Computed values

r2SCAN predicts that BeF2 (beryllium difluoride) (#169) has an atomic volume of 13.0 A^3/atom. When BeF2 (P6222) is measured, the volume is 12.43 Å³/atom (diffraction).

PBE0 predicts that ScO(OH) (scandium oxide hydroxide) (#31) has an atomic volume of 9.5 A^3/atom.

PBE gives CaMnO2(OH)2 (#15) an atomic volume of 10.6 A^3/atom.

r2SCAN+rVV10 gives FeO (iron monoxide) (#129) an atomic volume of 9.5 A^3/atom. In the lab, FeO (R-3m) shows a volume of 10.05 Å³/atom (10 K, diffraction).